Q: What does PBEsol+SOC give for Ti3NbC2N2 (Pmm2)?
A: The mean density of states in a window of roughly ±0.2 eV centred on EF is 0.682 states/eV per atom, the largest single-site spin moment (m_max) is 0.269 Bohr magnetons and the magnitude of the largest atomic orbital magnetic moment is 0.002 Bohr magnetons.

Q: What does DFT-PBEsol give for magnesium orthotitanate (Pbam) (remark: without LO-TO splitting)?
A: The ω_max(Γ) is 711 cm-1.
Experimentally, Mg2TiO4 (alloy, Fd-3m) has a highest zone-centre phonon of 728 cm⁻¹ (Raman spectroscopy).

Task: estimate the LDA (VWN) result for Co3MgC (Pm-3m) (at the lattice parameters of Co3ZnC).
Answer: total magnetic moment per atom 0.2 μ_B/atom

Task: estimate the M06-2X result for chalcopyrite zinc tin nitride (I-42d).
Answer: calculated direct gap Eg,dir 4.354 eV

Task: estimate the mBJ result for stannite Cu2HgGeTe4 (I-42m) (on the lattice of Cu2HgSiTe4) (remark: doubtful: so small a gap may close between the k-points).
Answer: calculated VBM–CBM gap 0.1 eV

Q: What does DFT-HSE06 give for MnGa4 (Pnnm) (remark: not the ground state)?
A: The mean density of states in a window of roughly ±0.2 eV centred on EF is 0.272 states/eV per atom, the spin polarisation in the vicinity of the Fermi level is -12.82 % and the largest single-site spin moment (m_max) is 4.397 Bohr magnetons.
Experiment gives MnGa4 (Im-3m) an ordered moment of 0.8 μB (for Mn, at 1.5 K, by neutron powder diffraction, on a polycrystal).

Q: What does MS-PBEl give for HfZr2N (C2) (uniaxial strain ε = +1% along [100])?
A: The mean density of states in a window of roughly ±0.2 eV centred on EF is 0.521 states/eV per atom, the elastic strain energy is 0.881 meV per atom and the axial stress under uniaxial loading (tensile positive) is 1.681 GPa.

Task: estimate the DFT-PBEsol result for Ca2Pb3Bi2O2 (P-4m2).
Answer: bulk modulus 53 GPa

Q: What does PET-OMAD-S (machine-learned potential) give for ScBiSe3 (P2_1/m)?
A: The bulk modulus is 32 GPa.

Q: What does DFT-r2SCAN give for AuSn (Pnma)?
A: The mean density of states in a window of roughly ±0.2 eV centred on EF is 0.418 states/eV per atom.

Q: What does HSEsol give for WAlO4 (P2_1/c)?
A: The V/N is 10 A^3/atom.
As measured, WAlO4 (C2/m) has a volume of 9.78 Å³/atom (diffraction).

Q: What does DFT-PBEsol give for KTaO3 (Pm-3m) (started as P4mm)?
A: The minimum optical phonon frequency ω_min at the Γ point (imaginary modes negative) is 49.81 cm-1.

Q: What does DFT (LDA) give for Cu2HgCl3I (P1) (remark: doubtful: it includes the strain energy of another functional's geometry)?
A: The formation energy per atom is -0.6 eV atom⁻¹.

Task: estimate the DFT-PBEsol result for Ba2Al3GaTe8 (P-42m).
Answer: me* 0.27 m₀

Task: estimate the PET-OMat-S (machine-learned potential) result for Sc4Au4Sn3Ge (P-43m).
Answer: formation energy per atom -0.7 eV atom⁻¹

Q: What does r2SCAN+rVV10 give for YIn2SbTe6 (Pm)?
A: The formation energy per atom is -0.6 eV atom⁻¹.

Q: What does PET-OMat-S (machine-learned potential) give for Co2SnPb3 (Fmm2) (remark: doubtful: the cell and its end members may not have kept one structure)?
A: The mixing energy relative to CoSn2 and CoPb2 in the I4/mcm structure is 23.23 meV per atom.

Q: What does DFT-PBEsol give for NbV2Ga3 (C2/m)?
A: The formation energy per atom is -0.2 eV atom⁻¹.

Q: What does DFT (LDA) give for WCu2Al (P4/mmm)?
A: The V/N is 13 A^3/atom.

Task: estimate the DFT-HSE06 result for KYLuF7 (Amm2) (remark: doubtful: it includes the strain energy of another functional's geometry).
Answer: mixing energy relative to KY2F7 and KLu2F7 in the Cmmm structure 0.668 meV per atom

Q: What does TM give for trigonal silver dicyanamide (AgC2N3)?
A: The calculated direct gap Eg,dir is 3.047 eV.

Q: What does DFT-PBEsol give for BaHfAs2 (R-3m)?
A: The formation energy per atom is -1.1 eV atom⁻¹.

Q: What does AM05 give for Rb2HgGeSe4 (I-42m)?
A: The calculated VBM–CBM gap is 1.6 eV.

Task: estimate the DFT-PBEsol result for CdHgS2 (P-4m2) (at 8 GPa).
Answer: calculated VBM–CBM gap 0.3 eV

Q: What does DFT-PBEsol give for YScCu2Ga2 (P-3m1)?
A: The bulk modulus is 98 GPa.

Task: estimate the DFT-PBEsol result for W2B3 (Imm2).
Answer: V/N 10 A^3/atom

Task: estimate the DFT-r2SCAN result for ZrWNb2 (Fm-3m) (on the lattice of ZrWMo2).
Answer: mean density of states in a window of roughly ±0.2 eV centred on EF 1.197 states/eV per atom, average Fermi velocity 5.388 10⁵ m/s, Drude ħω_p (rms average over x, y and z) 8.490 eV and orientation-averaged ρλ product 4.394 10⁻¹⁶ Ω m²

Task: estimate the MS2 result for ordered Ge0.25Si0.75 (Cmcm).
Answer: V/N 21 A^3/atom

Q: What does PET-OMAD-S (machine-learned potential) give for Mg2CoAg (P4/mmm)?
A: The modulus of rigidity (Hill average) is 35.36 GPa, the E_VRH is 92.66 GPa, the C11 is 122.7 GPa, the C12 is 58.54 GPa, the C13 is 74.14 GPa and the C33 is 83.57 GPa.

Q: What does MACE-MPA-0+D3(BJ) (machine-learned potential) give for Sc2Al2GeO8 (C2/m)?
A: The formation energy per atom is -3.0 eV atom⁻¹.

Q: What does r2SCAN+rVV10 give for Co2NiAl (P4/mmm) (uniaxial strain ε = -1% along [110])?
A: The total magnetic moment per atom is 0.8 μ_B/atom.

Q: What does DFT-r2SCAN give for tricalcium tungstate (C2/m) (uniaxial strain ε = +1.5% along [100])?
A: The d_max from O to its first coordination shell is 1.928 angstrom and the average transverse strain is -0.321 %.